DFT-LDA gives P$_{\mathrm{Se}}$ (next to 3 Pt) in TaPtSe$_4$ (P$\bar{3}$m1, trigonal) (1 in 16) a DOS near E$_F$ (about ±0.4 eV) of 0.444 states/eV per atom.
revPBE gives Ti$_2$VC$_2$N (I4mm, tetragonal) (remark: doubtful: it includes the strain energy of another functional's geometry) an E$_{form}$ of -1.05 eV atom⁻¹.
DFT-LDA predicts that a (11$\bar{2}$0)-oriented Ga$_5$PAs$_2$Sb$_2$ surface (R3m, rhombohedral) (6.2 Å film) (remark: doubtful: it includes the strain energy of another functional's geometry) has a surface energy γ of 0.72 J m-2.
DFT-LDA gives Al$_{\mathrm{Cu}}^{0}$ in CuAl$_3$ (C2/m, monoclinic) (48-atom cell) a DOS near E$_F$ (about ±0.4 eV) of 0.324 states/eV per atom.
DFT (PBE) predicts that Nb$_{\mathrm{Ti}}$ (site 2 of 2) in ordered Hf$_{0.25}$Ti$_{0.75}$O$_2$ (P$\bar{4}$m2, tetragonal) (16.7% Nb) (remark: doubtful) has a total spin magnetic moment of the cell of 0.249 μ_B and a largest on-site spin moment of 0.061 μ_B.
EAM (force field) predicts that FeCoNi2 (P4mm) has a volume of 11.1 Å³/atom.
rSCAN predicts that As$_{\mathrm{Si}}$ (site 1 of 3) in ordered Ge$_{0.125}$Si$_{0.875}$ (R3, rhombohedral) (under -1.5% of biaxial strain in the (0001) plane ({111} on the underlying cubic axes), 1 in 28) (remark: doubtful: it includes the strain energy of another functional's geometry) has a substitution energy E$_{sub}$ of 0.12 eV.
DFT (PBEsol) predicts that BaSr$_2$CdGe$_4$Si (Cm, monoclinic) has an average bond length from Sr to its 6 closest atoms of 3.283 Å and an average bond length from Ba to its 6 closest atoms of 3.347 Å.
DFT-LDA predicts that V substituting for Ti in HfZrTiN3 (P3m1) (under +3% of biaxial strain in the (0001) plane, 1 in 4) has a DOS near E$_F$ (about ±0.4 eV) of 0.382 states/eV per atom.
EAM (force field) predicts that a (110)-oriented Fe$_5$Co$_4$Ni surface (P4/mmm, tetragonal) (4.0 Å film) has a surface energy γ of 1.72 J m-2.
mBJ predicts that YSc$_3$Al$_2$N$_6$ (Pm, monoclinic) has a calculated energy gap of 1.88 eV.
DFT (r2SCAN) gives a (001)-oriented TiMoSi$_4$ surface (P2/c, monoclinic) (11.8 Å film) a workfunction of 4.84 eV.
WC gives FeW$_7$Ni$_2$ (Amm2, orthorhombic) (remark: doubtful: it includes the strain energy of another functional's geometry) an E$_{form}$ of 0.11 eV atom⁻¹.
r2SCAN+SOC gives NbW (Cmmm, orthorhombic) a volume of 16.8 Å³/atom.
rev-vdW-DF2 predicts that As$_{\mathrm{Te}}$ in MoSeTe (P$\bar{6}$m2, hexagonal) (1 in 8) has a substitution energy E$_{sub}$ of 0.62 eV.
optB86b-vdW predicts that an isolated sheet of BiSbSe$_3$ (R3m, rhombohedral) (2 layers) has a calculated energy gap of 0.36 eV.
HSE03 gives a (110)-oriented γ-CuI surface (14.7 Å film) a calculated energy gap of 2.65 eV. In experiments on bulk CuI (F-43m), the band gap is 2.95 eV.
DFT (PBE) predicts that a (10$\bar{1}$0)-oriented delafossite CuInO$_2$ surface (3.9 Å film) has a surface energy γ of 1.17 J m-2.
DFT (PBEsol) gives the (11-20) surface of MgLa2TiO6 (R-3) (8.4 Å film) a VBM depth below vacuum of 5.97 eV.
DFT (PBEsol) predicts that Mo$_{\mathrm{Ta}}$ in TaNb$_2$N$_3$ (P$\bar{6}$m2, hexagonal) (1 in 4) has a lattice parameter a of 2.926 Å, a cell length c of 8.561 Å, a ⟨d⟩ from the doped site to its 6 NNs of 2.197 Å and a per-atom volume change ΔV/V$_0$ of -0.658 %.
MACE-MPA-0 (machine-learned potential) predicts that ordered Sc$_{0.75}$In$_{0.25}$N (C2/m, monoclinic) has an E$_{form}$ of -1.40 eV atom⁻¹.
PET-OMat-S (machine-learned potential) predicts that AlBPN (P3m1, trigonal) (remark: doubtful: the cell and its end members may not have kept one structure) has a mixing energy relative to AlBN$_2$ and AlBP$_2$ in the P3m1 structure of -173.9 meV atom⁻¹.
DFT (r2SCAN) predicts that wurtzite HgTe (P63mc) has a volume of 35.6 Å³/atom. Measurements on HgTe (F-43m) find a volume of 33.50 Å³/atom (diffraction).
DFT (r2SCAN) predicts that Y$_2$AlGaO$_6$ (R3, rhombohedral) has an average electron effective mass of 2.64 m_e.
DFT (PBE) predicts that the (10-10) surface of Li3YBi2 (P-3m1) (16.1 Å film) (remark: doubtful) has a DOS near E$_F$ (about ±0.2 eV) of 0.097 states/eV per atom.
DFT (PBEsol) gives a (001)-oriented CeO$_2$ surface (I4$_1$/amd, tetragonal) (5.9 Å film) an electron affinity (EA) of 3.57 eV. Experimentally, CeO2 (Fm-3m) has an electron affinity of 4 eV (from conduction band minimum versus vacuum).
optB88-vdW gives V$_{\mathrm{Mo}}^{0}$ in MoPt$_2$Si$_3$ (Pmc2$_1$, orthorhombic) (24-atom cell) a DOS near E$_F$ (about ±0.4 eV) of 0.250 states/eV per atom.
MS2 predicts that H$_4$CoO$_2$Cl$_2$ (C2/m, monoclinic) has a largest on-site spin moment of 2.584 μ_B. In experiments on it, the ordered moment is 3.3 μB (single crystal, for Co, neutron diffraction).
r2SCANh predicts that Al$_2$Ga$_4$P$_3$As$_3$ (Cm, monoclinic) (remark: doubtful: it includes the strain energy of another functional's geometry) has a mixing energy relative to Ga$_2$PAs and Al$_2$PAs in the P3m1 structure of 2.697 meV atom⁻¹.
DFT (PBE) gives a (100)-oriented BaFe$_2$S$_4$ surface (I4/m, tetragonal) (3.6 Å film) (remark: doubtful) a calculated energy gap of 0.00 eV.
MACE-MPA-0 (machine-learned potential) predicts that HfTi$_3$NbN$_5$ (Imm2, orthorhombic) has a volume of 10.3 Å³/atom.
HSE06@PBE predicts that a (001)-oriented beta-TaNO surface (P2$_1$/c, monoclinic) (5.1 Å film) has a calculated minimum direct band gap of 3.103 eV. As measured, bulk TaNO (P21/c) has a smallest direct gap of 2.67 eV (powder, optical).